Computed values

| Compound | Space group | Case | lab value | Functional | Result |
|---|---|---|---|---|---|
| Ba1 H2 Mg2 P2 Sr1 | P3m1 | superlattice with 2/2 periodicity | - | PET-OMat-S (machine-learned potential) | ΔEf -0.79 eV/atom |
| L12 TiPd₃ | - | - | volume 13.94 Å³/atom (diffraction) | r2SCAN | volume 14.8 A^3/atom |
| F1 Sc1 Se1 | P4/nmm | - | - | PET-MAD-S 1.6 (machine-learned potential) | incompressibility 104 GPa |
| Hf2Ru2SiGe | P-6m2 | 1 + 1 superlattice | - | r2SCAN+SOC | volume 16.2 A^3/atom |